Simulation summary

Crystal & Space group & System & Functional & Remark & Result & lab value \\
\hline
PbCl$_{2}$ & - & 2D sheet & DFT-PBEsol & - & average nearest-neighbor distance 2.895 Å; thickness between the outermost atoms 2.981 Å; cell length a 4.298 Å; mean distance between the chlorine site and the 3 closest atoms 2.895 Å & - \\
beta-MgCl$_{2}$ & P$\bar{3}$m1 & - & PBE+D3(BJ) & - & D$_{calc}$ 2.388 g cm⁻³; average nearest-neighbor distance 2.500 Å; cell length a 3.616 Å; unit-cell edge length c 5.848 Å; minimum distance from Mg to any other atom 2.500 Å & a = 3.641, c = 5.927 Å (diffraction); MgCl2 (rhombohedral, R-3m): density 2.32 g/cm³ \\
defect chalcopyrite ZnGa$_{2}$Se$_{4}$ & I$\bar{4}$ & -1% biaxial strain parallel to (001) & DFT-PBEsol & - & reciprocal of the direction-averaged inverse hole effective mass 0.257 m_0; strain energy E$_{s}$ 1.070 meV/atom; ⟨σ$_{∥}$⟩ (tension positive) -0.648 GPa & - \\
fluorite CdF$_{2}$ & Fm$\bar{3}$m & +1% biaxial strain parallel to (111) & DFT-PBE & - & V/N 13.9 Å3/atom & unstrained CdF2 (Fm-3m): volume 13.03 Å³/atom (diffraction) \\
ReSeTe & - & 2D sheet & DFT-PBEsol & doubtful & work function 3.49 eV & - \\
TaNb3 & Fm-3m & - & DFT-PBEsol & - & cell length a 6.546 Å; D$_{calc}$ 10.89 g cm⁻³; average nearest-neighbor distance 2.834 Å; shortest bond length from Nb to its first coordination sphere 2.834 Å; longest Nb bond length in the first coordination shell 2.834 Å & - \\
ordered MoS$_{0.75}$SeTe$_{0.25}$ & Pm & -0.5% axial strain in the [010] direction & PBE+D3(BJ) & - & cell length a 5.633 Å; cell length b 3.239 Å; unit-cell edge length c 12.63 Å; D$_{calc}$ 6.653 g cm⁻³; average nearest-neighbor distance 2.468 Å; shortest bond length from Se to its first coordination sphere 2.523 Å & - \\
Ga$_{6}$Te$_{3}$Se$_{2}$S & - & 2D sheet, both in-plane lattice constants changed by +2% & DFT-PBE & - & strain energy E$_{s}$ 4.983 meV/atom; avg. in-plane σ$_{2D}$ (tension > 0) 1.104 N/m & - \\
β-AlNi & - & +3% biaxial strain parallel to (111) & PET-MAD-S 1.6 (machine-learned potential) & - & strain energy E$_{s}$ 21.38 meV/atom; ⟨σ$_{∥}$⟩ (tension positive) 9.195 GPa & - \\
Ge$_{5}$HfN$_{8}$ & I$\bar{4}$ & - & DFT-PBEsol & doubtful & frequency of the lowest Γ-point optical mode (negative values denote imaginary frequencies) 31.64 cm^-1 & - \\
ordered Hf$_{0.5}$Zr$_{0.5}$SiO$_{4}$ & P2/m & using the HfZrTi$_{2}$O$_{8}$ cell parameters & DFT-PBE & - & m$_{e}$* 0.87 m_0 & - \\
NaLiSe & P4/nmm & - & LDA (VWN) & - & calculated lowest direct bandgap 2.346 eV & - \\
TiSnS$_{4}$ & - & 2D sheet & DFT-r2SCAN & - & ionization potential (IP) 6.76 eV & - \\
ordered Mn$_{2}$In$_{0.5}$Al$_{0.5}$B$_{2}$ & Cmmm & opposite spins on successive (100) layers & DFT-PBEsol & - & magnetic moment per atom 0.00 Bohr magnetons per atom & - \\
ordered Ge$_{0.125}$Si$_{0.875}$ & Amm2 & -0.5% axial strain in the [001] direction & GFN1-xTB (tight binding) & - & frequency of the lowest Γ-point optical mode (negative values denote imaginary frequencies) 76.65 cm^-1 & - \\
Cu2InScO4 & P-31m & +1.5% uniaxial strain along [0001] & DFT-PBE & - & reciprocal of the direction-averaged inverse hole effective mass 2.703 m_0; strain energy E$_{s}$ 2.296 meV/atom; uniaxial normal stress (compression negative) 3.654 GPa & - \\
TaWTi$_{2}$Si$_{4}$ & Pmm2 & -1% biaxial strain parallel to (100) & DFT-PBEsol & - & longest Ti bond length in the first coordination shell 3.041 Å; (100) out-of-plane strain 1.207 % & - \\
HfAlTaN$_{3}$ & P3m1 & - & PET-OMat-S (machine-learned potential) & - & second-order elastic constant C$_{44}$ 157.4 GPa; Hill-averaged Poisson ratio 0.295; polycrystalline longitudinal elastic wave velocity v$_{l}$ 6.095 km/s; transverse wave speed c$_{T}$ in a polycrystalline solid 3.288 km/s; Debye temperature from elastic constants 500.7 K & - \\
WSiC2 & I-42d & +2% biaxial strain in the (001) plane & DFT-PBEsol & - & DOS within ~0.2 eV of E$_{F}$ 0.686 states/eV per atom; strain energy E$_{s}$ 8.677 meV/atom; ⟨σ$_{∥}$⟩ (tension positive) 5.809 GPa & - \\
ordered AlP$_{0.5}$Sb$_{0.5}$ & P$\bar{4}$m2 & -2.4% axial strain in the [100] direction & DFT-HSE06 & - & calculated E$_{gap}$ 1.00 eV & - \\
ordered KTa$_{0.5}$Nb$_{0.5}$O$_{3}$ & R3m & - & TPSS & doubtful: it includes the strain energy of another functional's geometry & enthalpy of formation -2.61 eV/atom & - \\
SiSn & P3m1 & - & WC & - & V/N 26.8 Å3/atom & - \\
Yb & Fm-3m & - & DFT-PBEsol & - & Voigt–Reuss–Hill shear modulus 10.45 GPa; E$_{Hill}$ 26.05 GPa; second-order elastic constant C$_{11}$ 21.69 GPa; second-order elastic constant C$_{12}$ 14.82 GPa; second-order elastic constant C$_{44}$ 21.05 GPa & shear modulus 9.9 GPa (CRC handbook value), Young's modulus 23.9 GPa (fcc, 298 K), C11 18.6 GPa (single crystal), C12 10.4 GPa (single crystal), C44 17.7 GPa (single crystal) \\
HfZr$_{2}$C$_{3}$ & I4/mmm & - & DFT-PBEsol & doubtful: it includes the strain energy of another functional's geometry & enthalpy of formation -0.96 eV/atom & - \\